Computed values

| Crystal | Space group | Case | Functional | Remark | Result | measured |
|---|---|---|---|---|---|---|
| Ba2MgWSe6 | Fm-3m | - | DFT-r2SCAN | - | calculated band gap 0.00 eV | - |
| HfTi$_3$C$_4$ | Pm-3m, No. 221 | - | DFT-PBEsol | - | energy of formation -0.89 eV per atom | - |
| AlB2-type MgB$_2$ | P6/mmm, No. 191 | biaxial ε$_∥$ = -2.4%, (11-20) plane | DFT-PBEsol | doubtful | electron-phonon coupling constant λ 0.553 | unstrained MgB2 (P6/mmm): electron–phonon coupling constant 0.9 (by McMillan's formula, from measured Tc and average phonon energy, mu* = 0.1 assumed) |
| B2 ZnAu | - | - | DFT (LDA) | - | volume 14.8 Å³ per atom | volume 16.23 Å³/atom (diffraction) |
| BeZnSe2 | R3m | +1.5% biaxial strain in the (0001) plane, other dimensions held | DFT-PBEsol | - | hole mass (harmonic mean over directions) 0.323 m_e; energy relative to the unstrained cell 4.227 meV/atom; mean in-plane stress, positive in tension 2.357 GPa | - |
| In$_2$GaAlAs$_4$ | P-42m, No. 111 | - | B3LYP | - | calculated band gap 1.42 eV | - |
| MoWC | Pmn2$_1$, No. 31 | - | revPBE | - | density of states within about 0.2 eV of the Fermi level 0.532 states/eV per atom | - |
| TiAgAl | I4mm, No. 107 | - | DFT-PBEsol | - | volume 15.9 Å³ per atom | - |